Computed values

Measurements on PtAl (P213) find a band gap of 0 eV (cubic chiral B20 (FeSi type), metallic, no gap). Calculations on FeSi-type PtAl with r2SCAN yield a calculated band-gap energy of 0.00 eV. In the lab, ZnGa2Te4 (I-4) shows a band gap of 1.35 eV (defect chalcopyrite, 298 K). Calculations on defect chalcopyrite ZnGa2Te4 with HSE06 yield a calculated band-gap energy of 1.80 eV. Calculations on orthorhombic ScTeBr (Pmmn, No. 59) with vdW-DF3-opt2 yield a calculated band-gap energy of 0.42 eV. Experimentally, GeO2 (P42/mnm) has a band gap of 4.6 eV (rutile). With GW (G0W0 from r²SCAN), we obtain for rutile GeO2 (P42/mnm) (start: r²SCAN) a calculated band-gap energy of 4.41 eV. With r²SCANh, we obtain for monoclinic PbHgP2Se6 (P21, No. 4) a calculated band-gap energy of 2.36 eV. With HSE06, we obtain for LiAl2Se3I (Cm) a calculated band-gap energy of 2.86 eV. Calculations on hexagonal KInO2 (potassium indium oxide) (P63/mmc, No. 194) with HSE06 yield a calculated band-gap energy of 3.73 eV. When Mo0.5W0.5Se2 (monolayer, P63/mmc) is measured, the optical gap is 1.65 eV (monolayer, 12 K, photoluminescence). Calculations on hexagonal WMoSe4 (tungsten molybdenum selenide) (P-6m2, No. 187) with HSE06 yield a calculated band-gap energy of 1.63 eV. With HSE06, we obtain for MgBe2F6 (C2) a calculated band-gap energy of 9.75 eV. With HSE06, we obtain for orthorhombic ScOCl (Pmmn, No. 59) a calculated band-gap energy of 5.98 eV. With HSE06, we obtain for hexagonal InNbS2 (indium niobium sulfide) (P-6m2, No. 187) a calculated band-gap energy of 0.00 eV. Calculations on orthorhombic TlF (thallium fluoride) (Cmcm, No. 63) with HSE06 yield a calculated band-gap energy of 3.20 eV.